{"compound": "rock salt KI", "system": "at 4 GPa", "method": "GW (G₀W₀@PBE)", "computed band gap [eV]": 6.39, "experiment": "KI (rocksalt, Fm-3m) at ambient pressure: band gap 6.2 eV"}
{"compound": "Cu2CoSn", "space_group": "Fm-3m", "system": "at 8 GPa", "method": "TPSS", "computed band gap [eV]": 0.00}
{"compound": "Cs2Sc2SO3", "space_group": "R-3m", "method": "LDA", "computed band gap [eV]": 2.91}
{"compound": "AgH2N", "space_group": "I-4", "method": "PBEsol", "remark": "doubtful: the gap is so narrow that the bands may be crossed or inverted", "computed band gap [eV]": 0.06}